Crystal & Symmetry & System & Theory & Remark & Result & experimental value \\
\hline
cristobalite-type AlPO4 & I-4 & -1% biaxial strain in the (001) plane & PET-OMat-S (machine-learned potential) & - & V/N 15.9 Å3/atom & unstrained AlPO4 (P3121): volume 12.86 Å³/atom (diffraction) \\
intermetallic MgInAl & Imma & - & r2SCAN & - & E_f 0.07 eV atom⁻¹ & - \\
silver aluminum tin sulfide (AgAlSnS₄) & I4̄ & - & LDA & - & V/N 22.3 Å3/atom & - \\
PbK₂SSe & P2₁/m & - & r2SCAN & - & length of lattice vector a 9.072 angstrom; lattice parameter b 4.357 angstrom; c-axis lattice parameter 9.488 angstrom; calculated density 3.605 g/cm^3; mean nearest-neighbour distance 2.854 angstrom; β (conventional cell) 103.2 deg & - \\
gallium sulfide (GaS) & Pnnm & uniaxially strained by +2% along [100] & PBEsol & - & V/N 22.2 Å3/atom & unstrained GaS (P63/mmc): volume 21.57 Å³/atom (diffraction) \\
MoTi₂S₅Se & P3m1 & - & HSE06 & doubtful: it includes the strain energy of another functional's geometry & E_f -1.11 eV atom⁻¹ & - \\
AlSr₂O₃H & I4mm & - & PBEsol & - & total (electronic + ionic) dielectric constant 12.1 & - \\
ZrHf₂S₂Se₄ & C2/m & -1% biaxial strain parallel to (001) & rVV10 & - & V/N 24.6 Å3/atom & - \\
HfSSe & P3m1 & -3% biaxial strain parallel to (0001) & r2SCAN+D3(BJ) & - & E(ε) − E(0) 23.83 meV/atom; mean biaxial stress (tension positive) -5.554 GPa & - \\
ZrGe₂O₆ & P3̄1m & - & MACE-MPA-0 (machine-learned potential) & - & lowest q = 0 optical phonon frequency ν_opt (minus sign if imaginary) 160.2 cm-1 & - \\
In5AlP6 & P3m1 & - & GFN1-xTB (tight binding) & - & V/N 25.7 Å3/atom & - \\
rubidium actinium yttrium telluride (Rb₂AcYTe₄) & P2/m & - & r2SCAN & - & total (electronic + ionic) dielectric constant 11.6 & - \\
Lu₃SeP₂ & Immm & - & WC & - & DOS near EF (about ±0.2 eV) 0.234 states/eV per atom & - \\
monoclinic BaCO3 & P21/m & at 12 GPa & MACE-MPA-0 (machine-learned potential) & - & V/N 12.2 Å3/atom & BaCO3 (Pnma) at ambient pressure: volume 15.23 Å³/atom (298 K, diffraction) \\
Al₅AsSb₄ & R3m & -0.8% biaxial strain parallel to (0001) & r2SCAN & - & lattice strain perpendicular to the (0001) planes 0.412 % & - \\
YPSe₄ & P1̄ & at 0.5 GPa & r2SCAN+D3(BJ) & without LO-TO splitting & top zone-centre optical mode 476 cm-1 & - \\
yttrium ruthenium aluminum silicide (YRu₂AlSi) & I4mm & - & AM05 & - & calculated energy gap 0.00 eV & - \\
Mg3CdS4 & P-4m2 & - & r2SCAN & - & V/N 23.3 Å3/atom & - \\
RhNaSSe & R3m & - & PBEsol & - & B0 63 GPa & - \\
ZnAg₂SiO₄ & Pc & -3% biaxial strain parallel to (001) & PET-MAD-S 1.6 (machine-learned potential) & - & lowest q = 0 optical phonon frequency ν_opt (minus sign if imaginary) 48.16 cm-1 & - \\
pyrochlore Ti₂Lu₂O₇ & - & -0.5% biaxial strain parallel to (001) & r2SCAN & - & average ε∞ 5.473; directionally averaged long-wavelength refractive index 2.340; optical birefringence (extraordinary minus ordinary) 0.008 & - \\
platinum boride (PtB) & P4/nmm & - & AM05 & - & DOS near EF (about ±0.2 eV) 0.382 states/eV per atom & - \\
Sc₃Se₂S & Immm & - & MS0 & - & V/N 19.8 Å3/atom & - \\
intermetallic Pt₂CuZn & Cmmm & - & HSE06 & without LO-TO splitting & top zone-centre optical mode 227 cm-1 & - \\